At the PET-OMat-S (machine-learned potential) level, monoclinic HfTa₂Mo₃C₆ in Pm (under +5.4% shear between [001] and [010]) shows an energy relative to the unstrained cell of 15.48 meV/atom and a shear stress of 8.948 GPa. At the GGA-PBEsol level, monoclinic CoPt₂Ni₃ in Cm shows a theoretical band gap of 0.00 eV. According to GGA-PBEsol, cubic ThGd in Pm3̄m (remark: not the ground state) has a net moment of 3.57 μB per atom. According to HSE06@PBE, a two-dimensional crystal of W₂MoS₆ has an ionization potential of 5.96 eV. At the GGA-PBE level, orthorhombic TiGeO₄ in Cmmm (remark: doubtful) shows a static permittivity of 151.5. According to r²SCAN, tetragonal Sn₂CGe in P4̄m2 (pressure: 4 GPa) has a lowest optical phonon at the zone centre (negative if imaginary) of 73.33 cm⁻¹. According to LDA, hexagonal MgS (magnesium sulfide) in P6₃mc has a hole mass (harmonic mean over directions) of 0.725 m_e. At the GGA-PBEsol level, tetragonal Be₁₂Ta in I4/mmm shows a density of states within about 0.4 eV of the Fermi level of 0.191 states/eV per atom. At the PBE+U level, triclinic V₄Cr₃AgO₁₂ in P1 shows a largest spin moment on one atom of 3.040 μB. At the LDA level, HfPdTe4 in P2/m (remark: doubtful: it includes the strain energy of another functional's geometry) shows an energy of formation of -0.46 eV per atom. According to LDA, GaN (gallium nitride) (under +1.5% shear between [11̄00] and [0001]) has a theoretical smallest direct gap of 2.062 eV. In experiments on unstrained GaN (P63mc), the band gap is 3.44 eV (direct). At the PBE0@PBE level, WMoTe4 in P-6m2 (+3% biaxial strain in the (0001) plane, other dimensions held) shows a theoretical smallest direct gap of 1.856 eV. According to LDA, rocksalt indium monoselenide (remark: doubtful: it includes the strain energy of another functional's geometry) has an energy relative to the P-6m2 structure of 25.90 meV/atom. According to GGA-PBEsol, trigonal tellurium in P3₂21 (remark: doubtful) has a mean distance to the nearest neighbour of 2.904 Å. According to GGA-PBEsol, monoclinic WMoO₆ in P2₁ (remark: doubtful) has a hole mass (harmonic mean over directions) of 1.693 m_e. At the GGA-PBE level, tetragonal Ba₂GaTaO₆ in P4/mmm shows a hole mass (harmonic mean over directions) of 1.447 m_e. At the r2SCAN+D3(BJ) level, In3GaO6 in R3 (+2.4% biaxial strain in the (0001) plane, other dimensions held) shows an energy relative to the unstrained cell of 19.99 meV/atom and a mean in-plane stress, positive in tension of 10.65 GPa. According to GGA-PBEsol, monoclinic Na₂CoGaO₄ in C2/m (+1.6% strain applied along the [010] axis) has a lattice constant a of 10.56 Å, a lattice constant b of 2.986 Å, a lattice constant c of 5.061 Å, a density of 5.022 g/cm³, a mean distance to the nearest neighbour of 2.046 Å and a shortest distance from Ga to its first shell of neighbours of 1.993 Å. According to MACE-MPA-0 (machine-learned potential), YCuOS in Pmm2 (+2.4% biaxial strain in the (001) plane, other dimensions held) (remark: without LO-TO splitting) has a top optical phonon of 355 cm⁻¹. According to MACE-MPA-0 (machine-learned potential), TaRu3 in Pm-3m has a bulk modulus of 259 GPa. At the GGA-PBEsol level, monoclinic Al₄SbPAs₂ in Pm (-2% (001) biaxial strain) shows a theoretical smallest direct gap of 0.393 eV. According to PET-OMat-S (machine-learned potential), orthorhombic Ru₂GeSi in Pmn2₁ has a bulk modulus of 196 GPa. According to BLYP, c-hafnium oxide has a theoretical smallest direct gap of 3.739 eV. When HfO2 (monoclinic, P21/c) is measured, the smallest direct gap is 5.61 eV (powder, 300 K, diffuse reflectance). At the PET-MAD-S 1.6 (machine-learned potential) level, hexagonal Sc₂In in P6₃/mmc shows a volume of 23.1 Å³ per atom. According to r2SCAN+rVV10, cubic Sr₂CrTiO₆ in Fm3̄m has a net moment of 0.20 μB per atom. At the PET-OMAD-S (machine-learned potential) level, 3C-silicon carbide in F4̄3m (remark: doubtful: it includes the strain energy of another functional's geometry) shows an energy of formation of -0.27 eV per atom. As measured, SiC (F-43m) has a formation enthalpy of -65.3 kJ/mol (cubic, beta, 298.15 K). At the SCAN level, orthorhombic Mg₂CrSeO₈ in Amm2 (in the Mg₂CrWO₈ lattice) shows a theoretical smallest direct gap of 2.821 eV. At the HSE06 level, InGaZnO4 in R3m (+0.8% biaxial strain in the (0001) plane) shows a theoretical band gap of 2.78 eV. As measured, unstrained InGaZnO4 (R-3m) has a band gap of 3.27 eV (powder, optical gap). At the GGA-PBEsol level, hexagonal Co₂SeS in P6̄m2 shows an elastic Debye temperature of 310.2 K. At the GGA-PBEsol level, monoclinic HfZr₂TiO₈ in Cm (+1.5% biaxial strain in (010), no Poisson relaxation) shows an energy relative to the unstrained cell of 7.263 meV/atom and a mean in-plane stress, positive in tension of 5.931 GPa. According to r2SCAN+D3(BJ), monoclinic Sn₃PtS₆Se₂ in Cm (pressure: 1 GPa) has a lattice constant a of 23.59 Å, a lattice constant b of 3.660 Å, a lattice constant c of 6.327 Å, a density of 5.677 g/cm³, a mean distance to the nearest neighbour of 2.512 Å and a shortest distance from Sn to its first shell of neighbours of 2.545 Å. At the GGA-PBE level, monoclinic Ge₂Sb₂Te₅ (GST) in Cm shows a density of 5.889 g/cm³, a mean distance to the nearest neighbour of 2.852 Å, a lattice constant a of 13.68 Å, a lattice constant b of 6.111 Å, a lattice constant c of 9.643 Å and a β of the conventional cell of 134.1 °. Experiment gives Ge2Sb2Te5 (trigonal, P-3m1) a density of 6.35 g/cm³ (single crystal, X-ray density).